Simulation summary

PBEsol run on Hg2Ge2Bi3As (No. 5) finished: volume = 30.6 Å³/atom
HSE06+D3(BJ) run on 1T-PtS2 (remark: doubtful: it relaxed to a cell whose proportions differ from the given one's by over 8%) finished: volume = 16.8 Å³/atom; vs measured: volume 18.26 Å³/atom (diffraction)